r²SCAN+rVV10 run on C16H9NO6 (Pc) finished: cell volume per atom = 10 A^3/atom
r²SCAN run on Pd3Pt4Sb (I4/mmm) finished: unscreened Drude ħω_p = 3.19 eV, lowest bare plasma energy over all polarisations = 2.94 eV, position of the lowest plasmon resonance = 23.16 eV, plasmonic quality factor −ε_1/ε_2 at 633 nm = 0.49, solar absorptance of an opaque sample = 31 %, visible light transmittance of a 10 nm film = 20 %
r²SCAN run on Sc3Mg4Ag (P4/mmm) finished: density of states at the Fermi energy = 0.70 per eV per atom
r²SCAN run on Cs2MgU3O12 (R-3m) finished: average Bader volume of Cs = 39.7 Å³, average Bader volume of Mg = 4.7 Å³, average Bader volume of U = 14.1 Å³, average Bader volume of O = 16.5 Å³
r²SCAN run on CeCo9Ga4 (I4/mcm) finished: occupation n_4s per Ga atom = 1.2, E_F-referenced center of mass of the occupied Ga 4s partial DOS = -7.30 eV, occupation n_4p per Ga atom = 2.5, E_F-referenced center of mass of the occupied Ga 4p partial DOS = -3.66 eV
r²SCAN run on Y4Ge3 (I-43d) finished: compression modulus = 72 GPa
r²SCAN+SOC run on ordered W0.5Mo0.5TeSe (P-3m1) finished: spin-orbit-induced spin splitting in the valence band = 0.00 meV, valence-band spin-splitting strength α_v = 0.00 eV Å, conduction-band spin splitting = 0.00 meV, spin-splitting coefficient α_CB = 0.00 eV Å
r²SCAN+U run on cobalt aluminate (CoAl2O4) (P3m1) finished: magnetization M = 0.0 Bohr magnetons per atom
r²SCAN run on BaNb3S6 (P6_3/mcm) finished: cell volume per atom = 24 A^3/atom
r²SCAN run on Hf4ZrZn (P4/mmm) finished: average Bader volume of Hf = 21.1 Å³, average Bader volume of Zr = 22.3 Å³, average Bader volume of Zn = 20.0 Å³
HSE06 run on Fe2Pd7Pt2 (P-1) finished: calculated electronic band gap = 0.0 eV
r²SCAN run on IrPd5Al6 (Immm) finished: real part of the dielectric function at 633 nm = -7.5, imaginary part of the dielectric function at 633 nm = 3.9
r²SCAN+rVV10 shifted to the HSE06 gap run on Rb3CeBi2Se6 (C2/m) finished: index of refraction at 589 nm for light polarized perpendicular to the ab-plane = 2.39, n_b(589 nm) = 2.61, index of refraction for a-polarized light (589 nm) = 2.61
r²SCAN run on Y2Si (C2/m) finished: stiffness coefficient c44 = 57.0 GPa, stiffness coefficient c55 = 40.4 GPa, stiffness coefficient c66 = 41.1 GPa, stiffness coefficient c15 = 1.4 GPa, stiffness coefficient c25 = -5.2 GPa, stiffness coefficient c35 = 10.5 GPa
r²SCAN+rVV10 run on NaBC6H3F5 (P2_1) finished: stiffness coefficient c44 = 6.7 GPa, stiffness coefficient c55 = 9.8 GPa, stiffness coefficient c66 = 4.6 GPa, stiffness coefficient c15 = 7.8 GPa, stiffness coefficient c25 = 2.0 GPa, stiffness coefficient c35 = 6.7 GPa
r²SCAN+U run on Na2CrF4 (P2_1/c) finished: cell volume per atom = 13 A^3/atom; vs observed: volume = 12.92 Å³/atom (diffraction)
r²SCAN run on BaYMgNbO6 (P1) finished: occupation n_2p per O atom = 5.1, VBM-referenced center of mass of the occupied O 2p partial DOS = -1.80 eV
r²SCAN run on ScHf3Ir2 (Pmc2_1) finished: average Bader volume of Sc = 11.6 Å³, average Bader volume of Hf = 15.1 Å³, average Bader volume of Ir = 31.3 Å³
r²SCAN+rVV10 run on Cs3Sn2I2Cl5 (I4/mmm) finished: VB1–VB2 splitting = 0.41 eV
r²SCAN+U run on BaCo(AsO4)2 (R-3) finished: E_hull = 89 meV atom⁻¹, mass density = 5.03 g/cm3
r²SCAN run on Sc3Cu2Zn (P-3m1) finished: reflection dip wavelength λ_dip = 500 nm, dip reflectivity R_dip = 35 %
r²SCAN+U run on Li5Mn5O12 (C2/m) finished: electron DOS mass m_de = 6.1 m_e, CB effective density of states at 300 K = 3.8e+20 cm⁻³, energy of the next same-spin conduction band above the lowest conduction band = 0.13 eV, effective mass of holes = 9.4 m_e, hole density-of-states effective mass = 8.9 m_e, N_V (300 K) = 6.7e+20 cm⁻³
r²SCAN run on Ba2Mg3Pd2 (C2/m) finished: shortest Mg–Pd bond length = 2.77 Å, shortest Ba–Pd bond length = 3.25 Å
r²SCAN run on Sc3PdAg2 (P4/mmm) finished: ε_2 at 3 eV excluding the intraband (Drude) term = 7.3, ε_2 at 5 eV excluding the intraband (Drude) term = 8.7
r²SCAN+rVV10 run on LiCdAsS4 (I-4) finished: VB1–VB2 splitting = 0.38 eV
r²SCAN run on Sc6Co5 (Immm) finished: density of states at the Fermi energy = 0.38 per eV per atom
r²SCAN+rVV10 run on β-HgS (F-43m) finished: Pugh's ductility index (B/G) = 4.73, speed of sound (longitudinal) = 3.24 km/s, shear-wave speed c_s = 1.31 km/s, v_m = 1.49 km/s, Debye temperature = 150 K, κ_min = 0.38 W m-1 K-1; vs observed: HgS (cinnabar, P3121): longitudinal speed of sound = 2.4 km/s, transverse speed of sound = 1.27 km/s; HgS (phase not stated): Debye temperature = 152 K (calorimetric, extrapolated to 0 K)
r²SCAN run on SrAu9Zn2 (I4_1/amd) finished: ε_2 at 3 eV excluding the intraband (Drude) term = 6.0, ε_2 at 5 eV excluding the intraband (Drude) term = 4.2
r²SCAN run on NbVCo2 (P4/mmm) finished: intensity reflection coefficient at 450 nm = 56 %, intensity reflection coefficient at 550 nm = 55 %, intensity reflection coefficient at 633 nm = 52 %, intensity reflection coefficient at 650 nm = 52 %
r²SCAN run on Ti10NiSnSb4 (I422), recoil-free γ-ray resonance absorption by tin-119 finished: Sn isomer shift δ (vs. CaSnO3 or SnO2) = 1.62 mm/s, QS(Sn) = -0.26 mm/s, tin electric field gradient (V_zz) = 3.10 ×10²¹ V/m², EFG asymmetry (Sn) = 0.00
r²SCAN run on Mn5As4 (I4/m) finished: average Bader volume of Mn = 12.2 Å³, average Bader volume of As = 25.2 Å³
r²SCAN run on La2MgRh4P3 (P-4m2) finished: unsigned quadrupole coupling constant (QCC) of Mg = 0.685 MHz, max. NQR freq. (Mg) = 0.206 MHz